DFT results

Within r2SCAN+rVV10, TiRu₂P₃ in R3̄m is found to have a calculated band gap of 0.00 eV.
Within r2SCAN+rVV10, TeO₂ in C2/c is found to have a calculated band gap of 3.02 eV. When TeO2 (P41212) is measured, the band gap is 3.58 eV (powder, 295 K, diffuse reflectance).
Within r2SCANh, Mo₂O₃ in R3̄c is found to have a calculated band gap of 0.20 eV.
RbSrSnNbO6 in F-43m was studied in HSE06 hybrid DFT, where its calculated band gap equals 4.95 eV.
Within HSE06 hybrid DFT, Cu8ZnBe3O16 in P-4m2 is found to have a calculated band gap of 1.57 eV.
Within r2SCAN meta-GGA, YCoSi₂ in Immm is found to have a calculated band gap of 0.00 eV.
Within HSE06 hybrid DFT, As₄TeO₁₃ in Imma is found to have a calculated band gap of 2.57 eV.
SnS₃ in P1 was studied in r2SCAN+rVV10, where its calculated band gap equals 0.60 eV.
YbHgCl₂ in P3̄m1 was studied in HSEsol, where its calculated band gap equals 2.70 eV.
Within r2SCAN+U+rVV10, CuAl₂O₄ in P4₂/mcm is found to have a calculated band gap of 2.35 eV.
K₂SnO₃ in Pnma was studied in DD-r2SCANH with spin-orbit coupling, where its calculated band gap equals 5.83 eV.
ZnO in P6₃/mmc was studied in HSE06 hybrid DFT, where its calculated band gap equals 2.48 eV. Experimentally, ZnO (P63mc) has a band gap of 3.35 eV (300 K).
Within r2SCAN+U+rVV10, RaFe₂O₃(OH)₂·9H₂O in P1̄ is found to have a calculated band gap of 3.48 eV.
Within r2SCAN meta-GGA, W₃N₅ in C2 is found to have a calculated band gap of 0.46 eV.
Sn₂V₃S₆ in R3̄ was studied in HSE06 hybrid DFT, where its calculated band gap equals 1.66 eV.
Within HSE06 hybrid DFT, PbY₂ZrO₆ in R3 is found to have a calculated band gap of 4.05 eV.